r²SCAN+rVV10 run on FeGa31Sb24As8 (space group Cm) finished: volume = 27 Å^3/atom
DFT (r2SCAN) run on YNiGa₅ (space group P4/mmm) finished: volume = 17 Å^3/atom
r²SCAN+U run on NaSr₉Fe₅Mo₅O₃₀ (space group I-4) finished: volume = 12 Å^3/atom
DFT (r2SCAN) run on Fe2Ni (space group Cmcm) finished: volume = 12 Å^3/atom
r²SCAN+rVV10 run on Ag₁₆BiGa₈Al₇Te₃₂ (space group I-4) finished: volume = 31 Å^3/atom
HSEsol run on MgGa₂Te₂Se₂ (space group C2) finished: volume = 28 Å^3/atom
r²SCAN+rVV10 run on Ca₃Al₂O₆ (space group R-3m) finished: volume = 14 Å^3/atom [lab value: Ca3Al2O6 (Pm-3m): volume 13.43 Å³/atom (diffraction)]
r²SCAN+rVV10 run on In2BiSe (space group P4/mmm) finished: volume = 27 Å^3/atom
HSEsol run on In3GaAl8Sb12 (space group P1) finished: volume = 30 Å^3/atom
DFT (r2SCAN) run on BaPd₂SnSb (space group P2₁/m) finished: volume = 24 Å^3/atom
DFT (r2SCAN) run on ThCr₂Si₂C (space group P4/mmm) finished: volume = 15 Å^3/atom
DFT (r2SCAN) run on PbGe₇ (space group P-43m) finished: volume = 25 Å^3/atom
DFT (r2SCAN) run on Cs₂MnS₂ (space group Ibam) finished: volume = 33 Å^3/atom [lab value: volume 33.54 Å³/atom (diffraction)]
hybrid DFT (HSE06) run on NaScP₂S₆ (space group P-31c) finished: volume = 25 Å^3/atom
DFT (r2SCAN) run on CaAl₂O₄ (space group P2₁/c) finished: volume = 12 Å^3/atom [lab value: volume 12.76 Å³/atom (diffraction)]
DFT (r2SCAN) run on Cs₂HfS₃ (space group Cmcm) finished: volume = 34 Å^3/atom